Calculated properties

GGA-PBE predicts that orthorhombic Co3La2 (No. 64) ((001) in-plane biaxial strain of -1%) has a N(E) within ~0.2 eV of EF of 0.941 states/eV per atom, a spin polarisation of the electronic states near the Fermi level of -27.29 %, a maximum local spin moment of 0.944 Bohr magnetons, an elastic strain energy of 0.704 meV/atom and a direction-averaged in-plane stress σip (positive for tension) of -0.574 GPa. Experimentally, unstrained Co3La2 (Cmce) has an ordered moment of 0.35 μB (powder, for Co, neutron diffraction).
GGA-PBE predicts that orthorhombic AuNi4Co2Fe (No. 25) has a N(E) within ~0.2 eV of EF of 1.002 states/eV per atom, a spin polarisation of the electronic states near the Fermi level of -68.63 % and a maximum local spin moment of 2.719 Bohr magnetons.
revPBE gives C40 NbSi2 a N(E) within ~0.2 eV of EF of 0.388 states/eV per atom.
GGA-PBEsol gives hexagonal TaN (No. 186) a N(E) within ~0.2 eV of EF of 0.225 states/eV per atom, a polycrystalline shear modulus in the Voigt-Reuss-Hill approximation of 70.47 GPa, an E_Hill of 194.3 GPa, an elastic tensor component C11 of 331.8 GPa, an elastic tensor component C12 of 187.3 GPa and an elastic tensor component C13 of 222.3 GPa. When TaN (hcp) is measured, the Young's modulus is 575.6 GPa.
LDA (VWN) gives orthorhombic NiTiSi2 (No. 31) a N(E) within ~0.2 eV of EF of 0.361 states/eV per atom.
r2SCAN meta-GGA gives ZrRuSi (P-62m) (at 3 GPa) a N(E) within ~0.2 eV of EF of 0.400 states/eV per atom.
GGA-PBE gives tetragonal LiInSe (No. 123) a N(E) within ~0.2 eV of EF of 0.337 states/eV per atom and an avg. Fermi velocity vF of 7.167 10⁵ m/s.
r2SCAN meta-GGA predicts that body-centered cubic Ga (No. 229) has a N(E) within ~0.2 eV of EF of 0.383 states/eV per atom, an avg. Fermi velocity vF of 17.48 10⁵ m/s and a structural energy difference relative to the Cmce form of 174.3 meV/atom.
GGA-PBE gives trigonal Fe2Ti4CN (No. 164) a N(E) within ~0.2 eV of EF of 0.604 states/eV per atom, a spin polarisation of the electronic states near the Fermi level of -6.46 % and a maximum local spin moment of 1.088 Bohr magnetons.
vdW-DF predicts that tetragonal Ni2PtPd (No. 99) (using the CoPtNi2 cell parameters) has a N(E) within ~0.2 eV of EF of 1.344 states/eV per atom, an avg. Fermi velocity vF of 2.763 10⁵ m/s, a spin polarisation of the electronic states near the Fermi level of -49.62 % and a maximum local spin moment of 0.690 Bohr magnetons.
DFT-LDA gives CrMnBi2 (Pnnm) a N(E) within ~0.2 eV of EF of 0.689 states/eV per atom, a spin polarisation of the electronic states near the Fermi level of 15.01 % and a maximum local spin moment of 3.066 Bohr magnetons.
WC predicts that an isolated sheet of MoHfSe2Te2 has a N(E) within ~0.2 eV of EF of 0.581 states/eV per atom.
GGA-PBE predicts that cubic Ru (No. 225) has a N(E) within ~0.2 eV of EF of 1.046 states/eV per atom and an avg. Fermi velocity vF of 7.030 10⁵ m/s.
rev-vdW-DF2 predicts that orthorhombic ZrBaTe6 (No. 38) (remark: doubtful) has a N(E) within ~0.2 eV of EF of 0.350 states/eV per atom.
GGA-PBE predicts that rhombohedral NbTiCN (No. 160) has a N(E) within ~0.2 eV of EF of 0.336 states/eV per atom and an avg. Fermi velocity vF of 6.418 10⁵ m/s.
rev-vdW-DF2 gives trigonal Ge2ScGaTe5 (No. 156) a N(E) within ~0.2 eV of EF of 0.385 states/eV per atom.